Computed values

GGA-PBE predicts that Mn3SnP in R-3m, #166 has a mean atomic volume of 16.7 Å^3/atom.
rVV10 predicts that Ge4SSe2Te in Pm, #6 ((001) biaxial strain, ε = +2.25%) has a mean atomic volume of 26.6 Å^3/atom.
GGA-PBEsol gives In4PAs2Sb in R3m a mean atomic volume of 29.0 Å^3/atom.
GGA-PBEsol gives CaGaScN2 in R3m, #160 a mean atomic volume of 13.9 Å^3/atom.
PET-OMAD-S (machine-learned potential) predicts that PtPdSi2 in Pmn21, #31 ((010) biaxial strain, ε = +1%) has a mean atomic volume of 14.8 Å^3/atom.
GGA-PBEsol predicts that dolomite CaMgC2O6 in R-3, #148 ((0001) biaxial strain, ε = -3.6%) has a mean atomic volume of 10.3 Å^3/atom. Measurements on unstrained CaMgC2O6 (R-3) find a volume of 10.67 Å³/atom (diffraction).
revTPSS predicts that Mg4SnSiO8 in P3m1, #156 (uniaxial [0001] strain of +1%) has a mean atomic volume of 11.5 Å^3/atom.
MACE-MPA-0 (machine-learned potential) gives Ba3Bi2O6 in I4/mmm, #139 a mean atomic volume of 20.0 Å^3/atom.
r2SCAN+D3(BJ) gives TiPt3SSe7 in Pm (at 2 GPa) a mean atomic volume of 20.2 Å^3/atom.
MACE-MPA-0 (machine-learned potential) predicts that InGaO3 in R3c, #161 ((10-10) biaxial strain, ε = +2%) has a mean atomic volume of 11.7 Å^3/atom. As measured, unstrained InGaO3 (P63/mmc) has a volume of 11.42 Å³/atom (diffraction).
vdW-DF-C09 gives cubic perovskite BaTiO3 (uniaxial [110] strain of +1.5%) a mean atomic volume of 12.7 Å^3/atom. When unstrained BaTiO3 (Pm-3m) is measured, the volume is 12.86 Å³/atom (diffraction).
PET-OMat-S+D3(BJ) (machine-learned potential) gives Ge3SiO8 in C2/m, #12 (uniaxial [100] strain of +1.5%) a mean atomic volume of 9.2 Å^3/atom.
r²SCAN gives CaMg2Bi2 in P-3m1, #164 (uniaxial [1-100] strain of -0.5%) a mean atomic volume of 30.0 Å^3/atom. Measurements on unstrained CaMg2Bi2 (P-3m1) find a volume of 29.76 Å³/atom (diffraction).
GGA-PBEsol predicts that In3Al3N4As2 in P3m1 has a mean atomic volume of 16.7 Å^3/atom.
GGA-PBEsol gives YSc2GaN4 in I4/mmm (-3% biaxial strain in the (100) plane) a mean atomic volume of 11.2 Å^3/atom.
SevenNet-0 (machine-learned potential) predicts that geikielite (MgTiO3) in R-3, #148 has a mean atomic volume of 10.5 Å^3/atom. Measurements on it find a volume of 10.26 Å³/atom (diffraction).
PET-OMAD-S (machine-learned potential) predicts that PbHfO3 in P4mm has a mean atomic volume of 14.0 Å^3/atom. As measured, PbHfO3 (Pbam) has a volume of 14.10 Å³/atom (100 K, diffraction).
MACE-MPA-0 (machine-learned potential) gives delta-WN in P-6m2, #187 (uniaxial [11-20] strain of +0.75%) a mean atomic volume of 9.9 Å^3/atom. As measured, unstrained WN (P-6m2) has a volume of 10.23 Å³/atom (diffraction).
MACE-MPA-0 (machine-learned potential) gives zinc blende ZnS in F-43m, #216 a mean atomic volume of 20.2 Å^3/atom. When ZnS (F-43m) is measured, the volume is 19.84 Å³/atom (diffraction).
LDA predicts that InAlO3 in R32 has a mean atomic volume of 10.4 Å^3/atom.
rVV10 gives Sn4C9Si3 in P3m1, #156 (at p = 6 GPa) a mean atomic volume of 12.5 Å^3/atom.
TPSS predicts that Cd2LaTaN4 in I-4m2, #119 (at p = 12 GPa) has a mean atomic volume of 13.3 Å^3/atom.
GGA-PBE gives B13Ge2 in R-3m, #166 a mean atomic volume of 9.4 Å^3/atom.
vdW-DF-cx predicts that In5Sb2As3 in C2 has a mean atomic volume of 31.0 Å^3/atom.